DFT results

Crystal	Symmetry	System	Functional	Remark	Result	measured
CsErZnTe3	Cmcm	on the r2SCAN+rVV10 structure	CAM-B3LYP	4f levels left out	calculated lowest direct bandgap 4.62 eV	band gap = 2.12 eV (approximate value)
EuIrGe3	I4mm	-	vdW-DF2	in its own antiferromagnetic order	magnetic moment 0.00 μ_B/atom	saturation moment per atom = 1.4 μB (single crystal, in a saturating field, high-field magnetization)
LaAgSb2	P4/nmm	-	r²SCAN+D4	-	atomic volume 26.5 A^3/atom	-
monoclinic W18O49	-	-	RPBE	-	magnetic moment 0.00 μ_B/atom	-
rutile ZnF2	-	-	r²SCAN0	-	elastic modulus C33 218 GPa; elastic modulus C44 41.3 GPa; elastic modulus C66 91.4 GPa	C33 = 192.2 GPa, C44 = 39.5 GPa, C66 = 80.7 GPa
TiRh	P4/mmm	-	RPBE	-	spin magnetic moment of Ti 0.00 μB	-
ScAu	Pm-3m	-	DFT-HSE06	-	atomic volume 19.5 A^3/atom	volume = 19.14 Å³/atom (diffraction)
KI	Fm-3m	-	DFT-r2SCAN	-	E_f -1.71 eV/atom	formation enthalpy = -330 kJ/mol (298 K, thermochemical table)
Nb3Au	Pm-3n	-	MS2	-	magnetic moment 0.00 μ_B/atom	-
B20 PdGa	-	-	r²SCAN+rVV10	-	E_f -0.67 eV/atom	formation enthalpy = -143 kJ/mol, or -0.742 eV per atom (give or take 0.024, by high-temperature direct synthesis calorimetry)
Mg7Si4O14(OH)2	C2	-	revTPSS	-	bulk modulus B 140 GPa	Mg1.75SiH0.5O4 (alloy, wadsleyite, Imma): bulk modulus = 153 GPa (single crystal, hydrous; K0' fixed at 4, single-crystal X-ray diffraction)
rhombohedral Bi2Te3	R-3m	-	vdW-DF2	-	atomic volume 40.4 A^3/atom	volume = 33.95 Å³/atom (diffraction)